Computed values

crystal	space group	case	functional	calculated E_gap [eV]	experiment
CaF2	Fm-3m	at 10 GPa	GLLB-SC	13.65	CaF2 (Fm-3m) at ambient pressure: band gap 12.6 eV
hexagonal GeSiC2	P-6m2, #187	-1% uniaxial strain parallel to [1-100]	HSE06	2.12	-
T2-MgAl2C2	P-3m1	-0.8% biaxial strain in the (11-20) plane	PBEsol	1.62	-
zinc blende AlP	-	ε_biax = +1% in the (001) plane	GW (G₀W₀@PBE)	2.19	unstrained AlP (zinc blende, F-43m): band gap 2.43 eV (298 K)
cubic YB6	Pm-3m, #221	(001) plane strained biaxially by +4.5%, remaining dimensions unchanged	r²SCAN	0.00	-
Ru	Fm-3m	-	r²SCAN	0.00	Ru (P63/mmc): band gap 0 eV (a metal, no gap)
rock salt SrTe	-	-	TASK	3.04	smallest direct gap 3.6 eV (optical spectroscopy)
tetragonal ScInAl2N4	P4mm, #99	constrained to the ScGaAl2N4 lattice	LDA	0.22	-
NiB	Cmcm	at 12 GPa	LDA (VWN)	0.00	NiB (Cmcm) at ambient pressure: band gap 0 eV (metallic, no gap)
calcite CaCO3	R-3c, #167	-	HSE06@PBE	7.21	-
antiperovskite Sr3NBi	-	-	PBE0	1.51	band gap 0.89 eV (powder, diffuse reflectance)
tetragonal TiMoN	I-4m2, #119	-	vdW-DF-cx	0.00	-
Li3Ga2	R-3m	-	optB86b-vdW	0.00	-
hexagonal Ti2YN	P63/mmc, #194	constrained to the Ti2InN lattice	PBE	0.00	-
Nowotny–Juza LiZnAs	-	-	PBEsol	0.68	band gap 1.5 eV (direct)
cubic BAs	F-43m, #216	constrained to the BP lattice	WC	0.93	unstrained BAs (cubic, F-43m): band gap 1.81 eV